Computed values

crystal; symmetry; system; theory; remark; result; measured
H6SeSBr2; R3m; (0001) in-plane biaxial strain of +1%, no out-of-plane cell relaxation; rev-vdW-DF2; -; calculated band gap 4.13 eV; -
Nb-Rh-Ni compound NbRhNi2; P4/mmm; -; r²SCAN; -; "N(E) within ~0.2 eV of EF 0.427 states/eV per atom; mean magnitude of the group velocity on the Fermi surface 2.550 10⁵ m/s; arithmetic mean of the Voigt and Reuss shear moduli 117.0 GPa; VRH-averaged elastic modulus E 302.3 GPa; second-order elastic constant C11 365.7 GPa; second-order elastic constant C12 201.1 GPa"; -
niobium oxide NbO; Pm-3m; +1.5% axial strain along [111] at fixed cross-section; rMGGAC; -; N(E) within ~0.2 eV of EF 0.346 states/eV per atom; -
NaBe4As3; P4/mmm; -; PBEsol+D3(BJ); -; calculated minimum vertical band gap 1.099 eV; -
lanthanum bismuth copper oxide LaBiCu2O4; P-3m1; -; GGA-PBEsol; -; volume 17.4 Å³ per atom; -
Cd3SnZnTe5; R3m; -; HSE06; -; calculated band gap 0.00 eV; -
CdTl4P4Se; R3m; +1.2% uniaxial strain along [1-100]; SevenNet-0+D3(BJ) (machine-learned potential); -; "strain energy 0.455 meV/atom; uniaxial normal stress (compression negative) 0.445 GPa"; -
Ti-Cu-In compound Ti3Cu2In3; P-62m; -; r²SCAN; -; "N(E) within ~0.2 eV of EF 0.590 states/eV per atom; DOS spin polarization near EF -59.81 %; max. atomic spin moment ms 0.261 μB"; -
V5Cr3; P4/mmm; -; r²SCAN; -; volume 12.4 Å³ per atom; -
Ba-Rh-Sn compound BaRh3Sn2; P6/mmm; -3% isotropic strain within the (11-20) plane; HSE06; doubtful; "N(E) within ~0.2 eV of EF 0.241 states/eV per atom; strain energy 31.27 meV/atom"; -
Sc4Ir3; R-3m; -0.5% uniaxial strain along [11-20]; r²SCAN; -; "N(E) within ~0.2 eV of EF 0.577 states/eV per atom; strain energy 0.177 meV/atom; uniaxial normal stress (compression negative) -0.648 GPa"; -
CuScSeTe; R3m; using the CuGaSeTe cell parameters; GGA-PBEsol; doubtful; mean magnitude of the group velocity on the Fermi surface 1.813 10⁵ m/s; -
Lu3CuSnSe7; P63; -; GGA-PBEsol; -; volume 22.6 Å³ per atom; -
strontium lead telluride SrPbTe2; P4/mmm; using the CaPbTe2 cell parameters; GW (G0W0 from PBEsol); -; calculated minimum vertical band gap 1.443 eV; -
Ta-W-Ag compound TaW2Ag; Fm-3m; -; GGA-PBEsol; without LO-TO splitting; highest optical phonon frequency at Γ 179 cm^-1; -
MgGeO3; R3; ordered, space group R3, 88% unlike pairs; SevenNet-0 (machine-learned potential); -; bulk modulus K 169 GPa; MgGeO3 (ilmenite, R-3): bulk modulus = 195 GPa
4H-ZnS; -; under uniaxial strain of -3% in the [1-100] direction; B3PW91; -; calculated band gap 3.54 eV; unstrained ZnS (4H, P63mc): band gap = 3.85 eV
Co-Ni compound Co3Ni4; I4/mmm; -; GGA-PBEsol; -; volume 10.3 Å³ per atom; -
hafnium titanium gallium oxide HfTi5Ga2O2; Amm2; -; HSE06; -; N(E) within ~0.2 eV of EF 0.446 states/eV per atom; -
Mo2Nb2CN; P3m1; -; r²SCAN; -; "ρ_calc 8.489 g/cm^3; mean nearest-neighbour (NN) spacing 2.139 Å; a-axis lattice constant 3.103 Å; cell parameter along the c axis 9.469 Å; average nearest-neighbor distance at the 3-coordinate Mo site 2.130 Å"; -
La-Rh-Zn compound La4RhZn3; Pmm2; -; PET-MAD-S 1.6 (machine-learned potential); "doubtful: it relaxed to a cell whose proportions differ from the given one's by over 8%; without LO-TO splitting"; highest optical phonon frequency at Γ 156 cm^-1; -
HfSiC2; R3m; under uniaxial strain of +2.25% in the [0001] direction; mTASK; -; "strong-absorption onset (α = 10 μm⁻¹) 2.471 eV; reflectance (589 nm) 28.48 %; RI at 589 nm 3.280; k (589 nm) 0.167; RI at 193 nm 2.307; k (193 nm) 1.757"; -
LaAu2Cu2; I4/mmm; -; GGA-PBEsol; -; lowest optical-branch frequency at the BZ center (negative for an imaginary mode) 47.33 cm^-1; -
C4H7BrINTe2; Cc; pressure: 3 GPa; PET-OMat-S (machine-learned potential); -; volume 14.4 Å³ per atom; -